Calculated properties

compound  symmetry  method  bulk modulus [GPa]  lab value
Cd1 In1 Sb1 Te1  Pmn2_1, No. 31  r2SCAN+rVV10  44  -
Cs1 In14 Ni12 Rb1  P2/m, No. 10  r2SCAN+rVV10  47  -
Cu2 Li1 P1 S4  Pmn2_1, No. 31  DFT (r2SCAN)  64  -
Au1 S2 Tl1  P42_12, No. 90  DFT (r2SCAN)  28  -
Rb2CuCl3  Pnma  DFT (r2SCAN)  21  -
Ag2 O2 Sr1  I4_1/amd, No. 141  DFT (r2SCAN)  75  -
As1 Hf3 N3  R3m, No. 160  DFT (r2SCAN)  184  -
KMnW2O8  P-1  DFT (r2SCAN)  78  -
Ba3AcMnFeTi2O12  I41/amd  DFT (r2SCAN)  173  -
magnesium tantalate  P321, No. 150  DFT (r2SCAN)  154  MgTa2O6 (P42/mnm): bulk modulus = 205.8 GPa (powder, high-pressure synchrotron X-ray diffraction)
vanadium diarsenide  C2/m, No. 12  DFT (r2SCAN)  130  -
Al3 Cs1 Li2 Zn10  P-62m, No. 189  r2SCAN+rVV10  48  -
Hf1 La1 O6 Sc1 Sr1  Pc, No. 7  DFT (r2SCAN)  167  -
lead(IV) oxide  Pbca, No. 61  DFT (r2SCAN)  105  PbO2 (P42/mnm): bulk modulus = 170 GPa
NiCu2Be2  P4/mmm  DFT (r2SCAN)  168  -
C9 Zr10  C2/c, No. 15  DFT (r2SCAN)  207  -
Ca2 Mo2 O12 Rb1 Re1  C2/c, No. 15  DFT (r2SCAN)  53  -
Ca3HgZn2Al10Te20  P1  DFT (r2SCAN)  27  -
Al1 In1 O2  R-3m, No. 166  DFT (r2SCAN)  168  -
SrAl2C2  I4/mmm  DFT (r2SCAN)  97  -
Cr4 Fe2 O15  C2, No. 5  r2SCAN+U+rVV10  27  -
Al8 Mo11 N24 Re1  C2, No. 5  DFT (r2SCAN)  283  -
Ni6 Si6 Y1  P4/nbm, No. 125  DFT (r2SCAN)  164  -
Fe7 Pd3  P4/mmm, No. 123  DFT (r2SCAN)  170  -